According to r2SCAN meta-GGA, the point defect B_N (next to 3 Hf and 3 Zr) in Hf2Zr2VN5 (#166) (1 out of 20) has a lattice parameter along the a axis of 3.218 Å, a unit-cell edge length c of 38.56 Å and a mean distance between the dopant and its 6 nearest neighbours of 2.298 Å.
According to HSE06 hybrid DFT, the (010) surface of Sn2Si3C4Ge (Imm2) (3.4 Å film) (remark: doubtful: it includes the strain energy of another functional's geometry) has a surface energy of 0.76 J/m^2.
At the TASK level, the point defect Hg_Ga (next to 1 As and 3 P) in Ga3P2As (#186) (1 out of 24) (remark: doubtful: the moment doesn't fit the electron count, so bands are partly filled on this k-mesh) shows a total spin moment per cell of 0.556 μ_B and a highest spin magnetic moment among all atomic sites of 0.065 μ_B.
According to r2SCAN meta-GGA, a neutral Y interstitial in YIr4Ge6 (I-42m) (33-atom cell) has a maximum displacement of a host atom from its unrelaxed position of 0.505 Å.
At the r2SCAN meta-GGA level, LiAlSi (F-43m) shows a lattice parameter along the a axis of 5.918 Å. Measurements on LiAlSi (F-43m) find a = 5.93 Å (experimental value quoted from Pearson's Handbook).
At the r2SCAN+rVV10 level, the (100) surface of MgMnGe (P4/nmm) (3.8 Å film) shows a WF of 4.04 eV.
At the DFT (PBEsol) level, the point defect Ca_Mg in Sr2MgZn (#160) (1 out of 7) shows an electronic DOS in a window of about ±0.4 eV centered on the Fermi energy of 1.002 states/eV per atom.
According to r2SCAN+rVV10, Ge substituting for As in As2O3 (C2) (1 in 12) (remark: doubtful: it includes the strain energy of another functional's geometry) has a substitutional energy of 0.64 eV.